HSE06 run on Li2PaGeSe4 in P2/m finished: theoretical minimum direct energy gap = 1.52 eV
HSE06 run on Ca2AgRh3O8 in R3m, no. 160 finished: theoretical minimum direct energy gap = 0.84 eV
HSE06 run on NiSnS in P213, no. 198 finished: theoretical minimum direct energy gap = 0.32 eV, theoretical E_gap with SO coupling = 0.10 eV, theoretical smallest direct gap including spin–orbit coupling (SOC) = 0.30 eV
HSE06 run on SrPbCdO2Cl2 in Cm, no. 8 finished: theoretical minimum direct energy gap = 3.99 eV, theoretical E_gap with SO coupling = 3.78 eV, theoretical smallest direct gap including spin–orbit coupling (SOC) = 3.82 eV
HSE06 run on FrNa2NbSe4 in I-42m, no. 121 finished: theoretical minimum direct energy gap = 2.56 eV, theoretical E_gap with SO coupling = 2.48 eV, theoretical smallest direct gap including spin–orbit coupling (SOC) = 2.48 eV
r²SCAN+rVV10 run on RbMg4Sb2As in P4/mmm, no. 123 finished: theoretical minimum direct energy gap = 1.24 eV, theoretical E_gap with SO coupling = 1.09 eV
HSE06 run on VSe in P63/mmc, no. 194 finished: theoretical minimum direct energy gap = 2.97 eV
HSE06 run on MgSe in P42/mnm, no. 136 finished: theoretical minimum direct energy gap = 3.64 eV, theoretical E_gap with SO coupling = 3.60 eV [lab value: MgSe (zinc blende, F-43m): band gap 4.05 eV (300 K)]
HSE06 run on K2BeCl4 in P21/m, no. 11 finished: theoretical minimum direct energy gap = 7.00 eV, theoretical E_gap with SO coupling = 6.98 eV
GW (G0W0 from r²SCAN) run on RbErS2 in R-3m, no. 166 (remark: 4f levels left out) finished: theoretical minimum direct energy gap = 4.86 eV, Z factor at the valence band edge = 0.78, spectral weight of the quasiparticle peak at the CBM = 0.82
HSE06 run on RbCaBrCl2 in P4/mmm, no. 123 finished: theoretical minimum direct energy gap = 6.17 eV, theoretical E_gap with SO coupling = 5.84 eV
HSE06 run on CdTcO4Cl in C2/m finished: theoretical minimum direct energy gap = 3.54 eV, theoretical E_gap with SO coupling = 3.52 eV
HSE06 run on Sr3Mn2HfO9 in P-3m1, no. 164 finished: theoretical minimum direct energy gap = 3.35 eV, theoretical E_gap with SO coupling = 3.16 eV
HSE06 run on Na4OsO5 in I4 finished: theoretical minimum direct energy gap = 1.68 eV
HSE06 run on Na5CoO2Te in P4/mmm, no. 123 finished: theoretical minimum direct energy gap = 2.57 eV, theoretical E_gap with SO coupling = 2.53 eV
r2SCAN run on Na2CdSnO4 in P2/m, no. 10 finished: theoretical minimum direct energy gap = 1.86 eV, theoretical E_gap with SO coupling = 1.84 eV
HSE06 run on LiCdNbO4 in Cmcm, no. 63 finished: theoretical minimum direct energy gap = 5.38 eV, theoretical E_gap with SO coupling = 5.04 eV
r²SCAN+rVV10 run on Rb2SnAs2 in Ibam finished: theoretical minimum direct energy gap = 1.49 eV, theoretical E_gap with SO coupling = 1.22 eV
HSE06 run on C15H10Br4N2 in P-1 finished: theoretical minimum direct energy gap = 3.42 eV, theoretical E_gap with SO coupling = 3.33 eV
HSE06 run on NaSrAlH6 in F-43m finished: theoretical minimum direct energy gap = 3.62 eV, theoretical E_gap with SO coupling = 3.62 eV
HSE06 run on CsNaPtP2 in Cmcm, no. 63 finished: theoretical minimum direct energy gap = 1.16 eV, theoretical E_gap with SO coupling = 0.92 eV, theoretical smallest direct gap including spin–orbit coupling (SOC) = 1.11 eV
HSE06 run on Sr2InTaO6 in I4/m finished: theoretical minimum direct energy gap = 5.92 eV, theoretical E_gap with SO coupling = 5.90 eV, theoretical smallest direct gap including spin–orbit coupling (SOC) = 5.90 eV [lab value: Sr2InTaO6 (P21/c): band gap 3.84 eV (powder, diffuse reflectance)]
HSE06 run on C14H10Hg2S2 in P-1, no. 2 finished: theoretical minimum direct energy gap = 2.42 eV, theoretical E_gap with SO coupling = 2.35 eV, theoretical smallest direct gap including spin–orbit coupling (SOC) = 2.41 eV
HSE06 run on CuMg4O5 in C2/m finished: theoretical minimum direct energy gap = 3.68 eV
HSE06 run on Ge3TeSe2 in Cmc21, no. 36 finished: theoretical minimum direct energy gap = 0.97 eV, theoretical E_gap with SO coupling = 0.70 eV, theoretical smallest direct gap including spin–orbit coupling (SOC) = 0.93 eV
HSE06 run on CsMo3Br3Cl4 in P-31c finished: theoretical minimum direct energy gap = 3.86 eV, theoretical E_gap with SO coupling = 3.84 eV
r²SCAN+rVV10 run on Cs3Na3MgI8 in R-3m, no. 166 finished: theoretical minimum direct energy gap = 3.79 eV, theoretical E_gap with SO coupling = 3.47 eV
HSE06 run on RbNaMoS4 in P21/m, no. 11 finished: theoretical minimum direct energy gap = 2.22 eV, theoretical E_gap with SO coupling = 2.13 eV
HSE06 run on BaLaMnNbO6 in P1, no. 1 finished: theoretical minimum direct energy gap = 3.53 eV
HSE06 run on Cs2KUTe4 in P2/m, no. 10 finished: theoretical minimum direct energy gap = 1.04 eV
HSE06 run on YSbSe3 in R-3, no. 148 finished: theoretical minimum direct energy gap = 1.79 eV, theoretical E_gap with SO coupling = 1.49 eV, theoretical smallest direct gap including spin–orbit coupling (SOC) = 1.66 eV
HSE06 run on Cu2Al2SeS3 in C2, no. 5 finished: theoretical minimum direct energy gap = 2.85 eV, theoretical E_gap with SO coupling = 2.84 eV